Simulation summary

Within a learned potential, on a structure that the potential relaxed and DFT didn't, Na2Sn2O5 [Cmcm] is found to have a MLIP-relaxed volume (no DFT relaxation) of 12.15 A^3/atom, an E_f (MLIP energy and geometry, not DFT-relaxed) of -1.973 eV per atom and a machine-learned force field energy above the hull of competing phases (MLFF-optimised geometry, not optimised by DFT) of 37 meV atom⁻¹.
Pd2TlH2 [I4/mmm, #139] was studied in a learned potential, on a structure that the potential relaxed and DFT didn't, where its MLIP-relaxed volume (no DFT relaxation) equals 11.37 A^3/atom, its E_f (MLIP energy and geometry, not DFT-relaxed) equals -0.068 eV per atom and its machine-learned force field energy above the hull of competing phases (MLFF-optimised geometry, not optimised by DFT) equals 164 meV atom⁻¹.
Within a learned potential, on a structure that the potential relaxed and DFT didn't, TlPbTe2F2 [Pmma, #51] is found to have a MLIP-relaxed volume (no DFT relaxation) of 27.02 A^3/atom, an E_f (MLIP energy and geometry, not DFT-relaxed) of -1.075 eV per atom and a machine-learned force field energy above the hull of competing phases (MLFF-optimised geometry, not optimised by DFT) of 167 meV atom⁻¹.
Within a learned potential, on a structure that the potential relaxed and DFT didn't, Ge4Ir2S5 [Cmc2_1, #36] is found to have a MLIP-relaxed volume (no DFT relaxation) of 17.75 A^3/atom, an E_f (MLIP energy and geometry, not DFT-relaxed) of -0.529 eV per atom and a machine-learned force field energy above the hull of competing phases (MLFF-optimised geometry, not optimised by DFT) of 20 meV atom⁻¹.
AuAlTe2 [Pna2_1, #33] was studied in a learned potential, on a structure that the potential relaxed and DFT didn't, where its MLIP-relaxed volume (no DFT relaxation) equals 28.92 A^3/atom, its E_f (MLIP energy and geometry, not DFT-relaxed) equals -0.311 eV per atom and its machine-learned force field energy above the hull of competing phases (MLFF-optimised geometry, not optimised by DFT) equals 51 meV atom⁻¹.
Within a learned potential, on a structure that the potential relaxed and DFT didn't, Cu3PdTaTe4 [R3m, #160] is found to have a MLIP-relaxed volume (no DFT relaxation) of 23.33 A^3/atom, an E_f (MLIP energy and geometry, not DFT-relaxed) of -0.275 eV per atom and a machine-learned force field energy above the hull of competing phases (MLFF-optimised geometry, not optimised by DFT) of 61 meV atom⁻¹.
Within a learned potential, on a structure that the potential relaxed and DFT didn't, KRuHgAs [P4/nmm, #129] is found to have a MLIP-relaxed volume (no DFT relaxation) of 25.09 A^3/atom, an E_f (MLIP energy and geometry, not DFT-relaxed) of -0.318 eV per atom and a machine-learned force field energy above the hull of competing phases (MLFF-optimised geometry, not optimised by DFT) of 26 meV atom⁻¹.
lithium sulfate [P4_2/mbc, #135] was studied in a learned potential, on a structure that the potential relaxed and DFT didn't, where its MLIP-relaxed volume (no DFT relaxation) equals 11.78 A^3/atom, its E_f (MLIP energy and geometry, not DFT-relaxed) equals -2.124 eV per atom and its machine-learned force field energy above the hull of competing phases (MLFF-optimised geometry, not optimised by DFT) equals 44 meV atom⁻¹. In experiments on Li2SO4 (P21/c), the volume is 11.70 Å³/atom (diffraction). In experiments on Li2SO4 (β, P21/c), the formation enthalpy is -343.33 kcal/mol.
Li3BaCu2Al2 [R-3m, #166] was studied in a learned potential, on a structure that the potential relaxed and DFT didn't, where its MLIP-relaxed volume (no DFT relaxation) equals 20.12 A^3/atom, its E_f (MLIP energy and geometry, not DFT-relaxed) equals -0.057 eV per atom and its machine-learned force field energy above the hull of competing phases (MLFF-optimised geometry, not optimised by DFT) equals 109 meV atom⁻¹.
Within a learned potential, on a structure that the potential relaxed and DFT didn't, KSi2BO6 [P2_1, #4] is found to have a MLIP-relaxed volume (no DFT relaxation) of 13.50 A^3/atom, an E_f (MLIP energy and geometry, not DFT-relaxed) of -2.949 eV per atom and a machine-learned force field energy above the hull of competing phases (MLFF-optimised geometry, not optimised by DFT) of 50 meV atom⁻¹. As measured, KSi2BO6 (P212121) has a volume of 12.23 Å³/atom (diffraction).
Sc5ZrPt3Ag [P4mm] was studied in a learned potential, on a structure that the potential relaxed and DFT didn't, where its MLIP-relaxed volume (no DFT relaxation) equals 19.19 A^3/atom, its E_f (MLIP energy and geometry, not DFT-relaxed) equals -0.765 eV per atom and its machine-learned force field energy above the hull of competing phases (MLFF-optimised geometry, not optimised by DFT) equals 116 meV atom⁻¹.
ordered Li3Ge0.5Si0.5 [P4/mmm, #123] was studied in a learned potential, on a structure that the potential relaxed and DFT didn't, where its MLIP-relaxed volume (no DFT relaxation) equals 14.60 A^3/atom, its E_f (MLIP energy and geometry, not DFT-relaxed) equals -0.274 eV per atom and its machine-learned force field energy above the hull of competing phases (MLFF-optimised geometry, not optimised by DFT) equals 49 meV atom⁻¹.
Within a learned potential, on a structure that the potential relaxed and DFT didn't, SrPtC3 [P6/mmm, #191] is found to have a MLIP-relaxed volume (no DFT relaxation) of 14.75 A^3/atom, an E_f (MLIP energy and geometry, not DFT-relaxed) of -0.311 eV per atom and a machine-learned force field energy above the hull of competing phases (MLFF-optimised geometry, not optimised by DFT) of -2 meV atom⁻¹.
Within a learned potential, on a structure that the potential relaxed and DFT didn't, Nb3Sb2Se5 [I-43m, #217] is found to have a MLIP-relaxed volume (no DFT relaxation) of 20.07 A^3/atom, an E_f (MLIP energy and geometry, not DFT-relaxed) of -0.732 eV per atom and a machine-learned force field energy above the hull of competing phases (MLFF-optimised geometry, not optimised by DFT) of 84 meV atom⁻¹.
Within a learned potential, on a structure that the potential relaxed and DFT didn't, beryllium metaphosphate [Cc, #9] is found to have a MLIP-relaxed volume (no DFT relaxation) of 14.72 A^3/atom, an E_f (MLIP energy and geometry, not DFT-relaxed) of -2.620 eV per atom and a machine-learned force field energy above the hull of competing phases (MLFF-optimised geometry, not optimised by DFT) of 27 meV atom⁻¹. In the lab, BeP2O6 (P21/c) shows a volume of 11.51 Å³/atom (diffraction).
Within a learned potential, on a structure that the potential relaxed and DFT didn't, LiHgB3O6 [C2/m, #12] is found to have a MLIP-relaxed volume (no DFT relaxation) of 13.56 A^3/atom, an E_f (MLIP energy and geometry, not DFT-relaxed) of -2.238 eV per atom and a machine-learned force field energy above the hull of competing phases (MLFF-optimised geometry, not optimised by DFT) of 78 meV atom⁻¹.
Within a learned potential, on a structure that the potential relaxed and DFT didn't, Mo2Ru5BeB2 [P4/mbm, #127] is found to have a MLIP-relaxed volume (no DFT relaxation) of 11.68 A^3/atom, an E_f (MLIP energy and geometry, not DFT-relaxed) of -0.298 eV per atom and a machine-learned force field energy above the hull of competing phases (MLFF-optimised geometry, not optimised by DFT) of -36 meV atom⁻¹.
Within a learned potential, on a structure that the potential relaxed and DFT didn't, Na4In5Ge29 [F-43m, #216] is found to have a MLIP-relaxed volume (no DFT relaxation) of 25.15 A^3/atom, an E_f (MLIP energy and geometry, not DFT-relaxed) of 0.064 eV per atom and a machine-learned force field energy above the hull of competing phases (MLFF-optimised geometry, not optimised by DFT) of 116 meV atom⁻¹.
Within a learned potential, on a structure that the potential relaxed and DFT didn't, Nb3As2Se5 [I-43m, #217] is found to have a MLIP-relaxed volume (no DFT relaxation) of 18.67 A^3/atom, an E_f (MLIP energy and geometry, not DFT-relaxed) of -0.810 eV per atom and a machine-learned force field energy above the hull of competing phases (MLFF-optimised geometry, not optimised by DFT) of 18 meV atom⁻¹.
Mg3Ir2H5 [Cm, #8] was studied in a learned potential, on a structure that the potential relaxed and DFT didn't, where its MLIP-relaxed volume (no DFT relaxation) equals 9.80 A^3/atom, its E_f (MLIP energy and geometry, not DFT-relaxed) equals -0.378 eV per atom and its machine-learned force field energy above the hull of competing phases (MLFF-optimised geometry, not optimised by DFT) equals -12 meV atom⁻¹.
Within a learned potential, on a structure that the potential relaxed and DFT didn't, Os6Ir2B11H [R3m, #160] is found to have a MLIP-relaxed volume (no DFT relaxation) of 9.45 A^3/atom, an E_f (MLIP energy and geometry, not DFT-relaxed) of -0.149 eV per atom and a machine-learned force field energy above the hull of competing phases (MLFF-optimised geometry, not optimised by DFT) of 34 meV atom⁻¹.
Within a learned potential, on a structure that the potential relaxed and DFT didn't, BaCu9P2 [I4/mmm, #139] is found to have a MLIP-relaxed volume (no DFT relaxation) of 14.65 A^3/atom, an E_f (MLIP energy and geometry, not DFT-relaxed) of -0.234 eV per atom and a machine-learned force field energy above the hull of competing phases (MLFF-optimised geometry, not optimised by DFT) of 33 meV atom⁻¹.
Within a learned potential, on a structure that the potential relaxed and DFT didn't, Na3BO3 [P21/c] is found to have a MLIP-relaxed volume (no DFT relaxation) of 11.88 A^3/atom, an E_f (MLIP energy and geometry, not DFT-relaxed) of -2.230 eV per atom and a machine-learned force field energy above the hull of competing phases (MLFF-optimised geometry, not optimised by DFT) of -74 meV atom⁻¹. Measurements on it find a volume of 12.18 Å³/atom (diffraction).
Within a learned potential, on a structure that the potential relaxed and DFT didn't, KH3TeO4 [P2_1, #4] is found to have a MLIP-relaxed volume (no DFT relaxation) of 13.75 A^3/atom, an E_f (MLIP energy and geometry, not DFT-relaxed) of -1.296 eV per atom and a machine-learned force field energy above the hull of competing phases (MLFF-optimised geometry, not optimised by DFT) of 37 meV atom⁻¹.